DFT results

Within r²SCAN, Ba(IO₃)₂·H₂O (C2/c, No. 15) is found to have a volume of 15 Å³ per atom. In experiments on Ba(IO3)2·H2O (C2/c), the volume is 14.91 Å³/atom (diffraction).
Ca3SnS4 (Pmn21) was studied in r²SCAN, where its volume equals 24 Å³ per atom.
cubic K₂NaYF₆ was studied in r²SCAN, where its density equals 3.04 g/cm³, its energy above competing phases equals 50 meV/atom and its cohesive energy equals 4.77 eV/atom.
rock salt vanadium nitride was studied in GGA-PBE, where its formation energy equals -1.0 eV per atom. Experiment gives VN (Fm-3m) a formation enthalpy of -217.1 kJ/mol (combustion calorimetry).
Within vdW-DF3-opt2, RaBaF₄ (R-3m, No. 166) is found to have a density of 5.90 g/cm³ and an energy above competing phases of 3 meV/atom.
Within r²SCAN, NaNiF₂ (P4/mmm, No. 123) is found to have a calculated band gap of 0.9 eV.
Within r2SCAN+U, CsMnTiOF₅ (Imma, No. 74) is found to have a density of 3.95 g/cm³ and an energy above competing phases of 20 meV/atom.
YCBr (C2/m, No. 12) was studied in r2SCAN+rVV10, where its volume equals 21 Å³ per atom.